DFT results

ZrSn2 (space group P6422, no. 181)
functional: MACE-MPA-0 (machine-learned potential)
c44: 43.92 GPa
Voigt-Reuss-Hill Poisson ratio ν_VRH: 0.261
longitudinal sound speed in the polycrystalline material: 4.517 km s⁻¹
polycrystalline transverse sound velocity: 2.568 km s⁻¹
ΘD (elastic): 297.5 K

MgCdSe2 (space group I-42d, no. 122)
functional: PBEsol
V/N: 27.1 A^3/atom

Ti2P2O9 (space group P21/c, no. 14), +0.8% uniaxial strain along [010]
functional: MACE-MPA-0 (machine-learned potential)
total energy per atom referenced to zero strain: 0.219 meV/atom
stress along the uniaxial loading direction (positive for tension): 0.533 GPa

W3CrO12 (space group Cm, no. 8)
functional: PBEsol
V/N: 13.6 A^3/atom

PdAuBi2 (space group P-3m1), at 2 GPa
functional: OFR2
V/N: 23.2 A^3/atom

Pu2SOBr2 (space group P-4m2, no. 115)
functional: r2SCAN
net magnetization: 1.67 Bohr magnetons per atom

Sc3InGa2Al4P10 (space group C2, no. 5)
functional: PBEsol
calculated band gap: 1.12 eV

Ag3AlGa2S6 (space group P31c, no. 159), +2.4% uniaxial strain along [11-20]
functional: r2SCAN
remark: doubtful: the result may have an error that comes from the set-up or the analysis
effective mass of electrons: 0.42 m_0

Cu3VS3Te (space group R3m, no. 160)
functional: PBEsol
a: 7.854 Å
unit-cell edge length c: 9.014 Å
D_calc: 4.814 g/cm³
mean NN distance: 2.264 Å

C2H3N (space group P21/c), at 3 GPa
functional: r²SCAN+D3(BJ)-ATM
effective mass of electrons: 1.51 m_0

demicheleite-(I) (bismuth sulfoiodide)
functional: r²SCAN+D4
V/N: 31.4 A^3/atom
experiment: volume 29.62 Å³/atom (diffraction)

Sr2Zn4Ga3Sn (space group P-4m2, no. 115), at 2 GPa
functional: MN15-L
D(E) averaged from about 0.2 eV below to about 0.2 eV above EF: 0.339 states/eV per atom